Computed values

crystal & symmetry & system & lab value & theory & remark & result \\
\hline
weberite-type La$_3$TaO$_7$ & - & +0.5% uniaxial strain along [100] & - & DFT-r2SCAN & - & E(ε) − E(0) 0.212 meV/atom; longitudinal stress in uniaxial tension (+) or compression (−) 0.900 GPa \\
rhombohedral Ba$_2$AuCuAl$_6$ & R-3m & - & - & PET-OMat-S (machine-learned potential) & - & formation energy per atom -0.25 eV per atom \\
BaAs2B2O7 & R32 & - & - & DFT-r2SCAN & doubtful & c-axis phonon thermal conductivity κ$_{ph}$ at T = 300 K 0.879 W/m-K \\
MgTi2O5 & Cmcm & - & highest zone-centre phonon 784 cm⁻¹ (at room temperature, by Raman spectroscopy, on a powder) & DFT-PBEsol & without LO-TO splitting & highest optical phonon frequency at Γ 974 1/cm \\
orthorhombic CdIn$_2$SiAs$_2$P$_2$ & Fmm2 & - & - & DFT-HSE06 & - & mass density 4.877 g/cm^3; mean nearest-neighbor separation 2.407 Å; unit cell dimension a 8.331 Å; cell length b 8.367 Å; lattice constant c 11.37 Å; average nearest-neighbor distance around As (CN = 4) 2.561 Å \\
tetragonal Ti$_3$Mo$_2$Pt & P4/mmm & at 6 GPa & - & HISS & - & volume 15.0 Å^3/atom \\
orthorhombic VW & Cmme & - & - & DFT-r2SCAN & - & bulk modulus 253 GPa \\
zinc-blende aluminum nitride & - & -1.5% uniaxial strain along [111], other dimensions held & - & MEAM (force field) & - & E(ε) − E(0) 2.752 meV/atom; longitudinal stress in uniaxial tension (+) or compression (−) -5.712 GPa \\
tetragonal HfPd$_6$Zn & P4/mmm & +0.75% biaxial strain in the (001) plane & - & DFT-r2SCAN & - & volume 15.2 Å^3/atom \\
orthorhombic ordered Mg$_{0.25}$Cd$_{0.75}$O & Cmmm & - & - & DFT-PBEsol & - & formation energy per atom -1.46 eV per atom \\
Ba4AsBr2Cl3 & Imm2, No. 44 & - & - & DFT-PBEsol & doubtful & hole effective mass m$_h$* harmonically averaged over directions 0.755 m₀ \\
tetragonal KCaP & P4/nmm & - & - & DD-RSH-CAM & - & computed VBM–CBM gap 2.66 eV \\